DFT results

crystal & space group & method & result & observed \\
\hline
monoclinic TiNbO₃(PO₄) & Pc & HSEsol & enthalpy of formation -2.8 eV/atom & - \\
rhombohedral CsC₄ & R3̄m & r²SCAN+rVV10 & magnetic moment per atom 0.0 μ_B/atom & - \\
Mg3Al2Ge3P8 & P-4 & r2SCAN meta-GGA & mass density 2.84 g/cm3; formation energy with respect to competing phases 19 meV atom⁻¹; atomisation energy per atom 3.66 eV/atom & - \\
CdGe3O7 & C2 & the study of doping limits (r²SCAN, against HSE06's band edges) & n-type doping limit (E_CBM − EF) -0.43 eV & - \\
tetragonal BaZnSbF & P4/nmm & r²SCAN+rVV10 & mass density 6.02 g/cm3; atomisation energy per atom 3.93 eV/atom; density of states at the Fermi energy 0.068 per eV per atom & - \\
tetragonal Sr₂InSb₂F & P4₂/mcm & r²SCAN+rVV10 & volume 30 Å3/atom & - \\
Cs2SiAs2 & P42/mcm & HSEsol & volume 35 Å3/atom & Cs2SiAs2 (Ibam): volume = 35.06 Å³/atom (diffraction) \\
orthorhombic Li₃BiNi₂O₆ & Fddd & r²SCAN+U & magnetic moment per atom 0.0 μ_B/atom & - \\